## orthorhombic Cu2GeSe3 (100), d_slab = 7.9 Å
r2SCAN meta-GGA results
mean distance to the nearest neighbour: 2.353 Å
distance between the film's outermost nuclei: 6.530 Å
shortest distance between two atoms: 2.328 Å

## zinc-blende GaSb [F-43m], (110) surface, 17.6 Å film
HSE03 results
ionization potential: 4.74 eV
experimental value: ionisation energy = 4.76 eV (single crystal, (110) face, photoelectric threshold)

## InTiF4 (110) [P-43m, cubic], d_slab = 7.3 Å
GGA-PBEsol results
largest spin moment on one atom: 0.855 μB

## Li3GaAl2O6 (100) [C2/m, monoclinic], d_slab = 8.7 Å
GGA-PBEsol results
ionization potential: 5.08 eV

## Ga3Al2N5 [R3m, rhombohedral], neutral vacant aluminum site (Va(Al)) (site 2 of 2), 40-atom cell, chemical potentials of the pure elements
GGA-PBEsol results
remark: doubtful: two programs disagree under PBEsol
formation energy: 8.91 eV

## FeSe [P4/nmm, tetragonal], two-dimensional (2D) nanosheet, 2L
GGA-PBE results
remark: doubtful
density of states within about 0.2 eV of the Fermi level: 0.740 states/eV per atom

## RbAgC2N2 [R-3, rhombohedral]
PET-OMat-S (machine-learned potential) results
formation energy: -0.10 eV/atom

## Si2CGe (100) [Pmn2_1, orthorhombic], d_slab = 4.9 Å
PBE+D3(BJ) results
theoretical band gap: 0.00 eV

## HfZr2Ti3N6 [C2/m, monoclinic]
optB88-vdW results
remark: doubtful: it includes the strain energy of another functional's geometry
formation energy: -2.13 eV/atom

## In2SbI [P6_3mc, hexagonal]
PBE+D3(BJ) results
formation energy: -0.13 eV/atom

## Sr2SnBiP2 (110) [P4mm, tetragonal], d_slab = 12.6 Å
r2SCAN meta-GGA results
surface energy: 0.40 J/m2

## Zn2SSe [R3m]
GGA-PBEsol results
formation energy: -0.73 eV/atom

## TiMoAlC [P-3m1, trigonal]
PET-MAD-S 1.6 (machine-learned potential) results
bulk modulus: 148 GPa

## AlAs, (10-10) film, about 14 Å thick, with Sb for the outermost As
PBE+D3(BJ) results
electron affinity: 3.76 eV

## ZnCd3Se4 [P-43m, cubic]
PET-OMat-S (machine-learned potential) results
volume: 28.2 Å³/atom

## WMo2S6 [Cm, monoclinic]
HSE06 hybrid DFT results
theoretical smallest direct gap: 1.474 eV

## Cd3F2Br4 (100) [I4/mmm, tetragonal], d_slab = 4.0 Å
GGA-PBEsol results
mean distance to the nearest neighbour: 2.374 Å
distance between the film's outermost nuclei: 3.632 Å
shortest distance between two atoms: 1.920 Å

## Pt4Te5S3 [P3m1]
r2SCAN+D3(BJ) results
density of states within about 0.4 eV of the Fermi level: 0.294 states/eV per atom
energy of mixing from PtS2 and PtTe2 in the P-3m1 structure: 54.21 meV/atom

## Ga2AsBr [Pmn2_1, orthorhombic]
DFT-LDA results
volume: 27.0 Å³/atom

## Sb2S3, titanium replacing antimony (Ti(Sb)) (3-fold site) in a sheet, site fraction 1/12
GGA-PBEsol results
work function: 4.83 eV

## MoP2 (010) [Cmc2_1, orthorhombic], d_slab = 16.8 Å
GGA-PBE results
mean distance to the nearest neighbour: 2.280 Å
distance between the film's outermost nuclei: 15.74 Å
shortest distance between two atoms: 2.161 Å

## In2Ga4As5P [Cm, monoclinic]
SevenNet-l3i5 (machine-learned potential) results
volume: 25.1 Å³/atom

## InSbSeTe2 [R3m, rhombohedral]
PET-MAD-S 1.6+D3(BJ) (machine-learned potential) results
volume: 29.7 Å³/atom

## FePd [R-3m], (10-10) surface, 6.2 Å film
GGA-PBEsol results
mean distance to the nearest neighbour: 2.511 Å
distance between the film's outermost nuclei: 5.316 Å
shortest distance between two atoms: 2.394 Å

## SiH [P-3m1, trigonal], two-dimensional (2D) nanosheet, 4L
HSE06@PBE results
theoretical band gap: 2.78 eV

## AuCuSn8 (100) [C222, orthorhombic], d_slab = 6.4 Å
WC results
work function: 4.03 eV

## Zr2NbMoN4 [Pmm2], neutral Zr-on-Nb antisite, 32-atom cell, from the pure elements
r2SCAN meta-GGA results
formation energy: -1.25 eV

## TaWN2 (11-20) [P3m1, trigonal], d_slab = 9.2 Å
DFT-LDA results
density of states within about 0.2 eV of the Fermi level: 0.453 states/eV per atom

## KBBF (KBe2BO3F2), germanium replacing boron (Ge(B)), site fraction 1/4
GGA-PBE results
theoretical widest gap near the Fermi level: 3.505 eV
theoretical gap between filled and empty levels: 1.025 eV
experimental value: undoped KBe2BO3F2 (R32): optical gap = 8.43 eV (UV absorption edge)

## Pt2SSe2Te [Pm, monoclinic], antimony replacing tellurium (Sb(Te)), site fraction 1/4
optB88-vdW results
remark: doubtful: it relaxed to a cell whose proportions differ from the given one's by over 8%
substitution energy: 0.19 eV

## MgZnO2 [Cm, monoclinic]
mBJ results
theoretical widest gap near the Fermi level: 3.740 eV
theoretical gap between filled and empty levels: 3.740 eV
experimental value: Mg0.5Zn0.5O (alloy): band gap = 4.5 eV (film)

## SrRuO3 [Imma]
WC results
density of states within about 0.4 eV of the Fermi level: 0.503 states/eV per atom
spin polarisation near the Fermi level: -21.39 %
largest spin moment on one atom: 1.256 μB
experimental value: SrRuO3 (Pnma): ordered moment = 1.4 μB (for Ru, neutron powder diffraction)